First-principles data

- Sr₂Ra₄Se₃S₃ (C2): DFT (PBEsol) calculated band gap 2.08 eV
- Cd3Hg2SeTe4 (R3m): SevenNet-0 (machine-learned potential) (remark: without LO-TO splitting) highest zone-center phonon frequency 146 cm-1
- W-Nb-Mo compound WNb₂Mo₅ (I4/mmm): DFT (PBEsol) (remark: without LO-TO splitting) highest zone-center phonon frequency 278 cm-1
- SrBaTe₂O₈ (R-3): r²SCAN+D3(BJ) lowest optical phonon at the zone centre (negative if imaginary) 19.52 cm⁻¹, mean electronic relative permittivity 3.139, long-wavelength refractive index (mean over directions) 1.772, birefringence (extraordinary less ordinary index) -0.051
- manganese iron germanide Mn₂FeGe (F-43m): r²SCAN+rVV10 net magnetic moment 2.02 μB/atom
- Mg-Zr-Ir compound Mg₃ZrIr₄ (Im-3m): rSCAN density of states within about 0.2 eV of the Fermi level 0.280 states/eV per atom
- B19 PtTi, +4.5% uniaxial strain along [001], other dimensions held: DFT (r2SCAN) calculated band gap 0.00 eV
- TiCs₂IBr₄Cl (I4mm): MS1 (remark: doubtful) mean electron effective mass 3.13 m_e
- magnesium cadmium zinc oxide Mg₂CdZnO₄ (P-4m2), at 8 GPa: LDA (VWN) calculated band gap 1.41 eV
- titanium rhodium copper silicide TiRhCuSi₂ (I-4m2), on the lattice of ZrRhCuSi2: DFT (r2SCAN) mean distance to the nearest neighbour 2.444 Å, mean distance from the Ti site to its 16 nearest neighbours 3.051 Å
- NaKCs₂OI₂ (Immm), +2.4% biaxial strain in the (001) plane: PET-OMat-S (machine-learned potential) volume 41.0 Å³/atom
- barium platinum bismuth oxide BaPtBiO₆ (P312): DFT (PBEsol) density of states within about 0.2 eV of the Fermi level 0.830 states/eV per atom, shear modulus (Hill average) 30.84 GPa, Young's modulus (Hill average) 82.60 GPa, elastic constant C11 159.6 GPa, elastic constant C12 95.41 GPa, elastic constant C13 54.88 GPa
- Zn₄HgSe₂Te₃ (R3m), -2.4% uniaxial strain along [11-20]: Stillinger-Weber (force field) (remark: without LO-TO splitting) highest zone-center phonon frequency 318 cm-1
- Pt-Au-In-Sn compound Pt₃AuInSn (P3m1): hybrid DFT (HSE06) volume 17.4 Å³/atom
- sodium oxide NaO₃ (P2₁), -0.5% uniaxial strain along [001]: DFT (r2SCAN) longest distance from O to its first shell of neighbours 1.352 Å, mean transverse strain 0.189 %
- cubic AlN (F-43m), -1.5% uniaxial strain along [111]: hybrid DFT (HSE06) calculated smallest direct gap 5.566 eV; vs expt.: AlN (F-43m): smallest direct gap 5.93 eV (film, spectroscopic ellipsometry)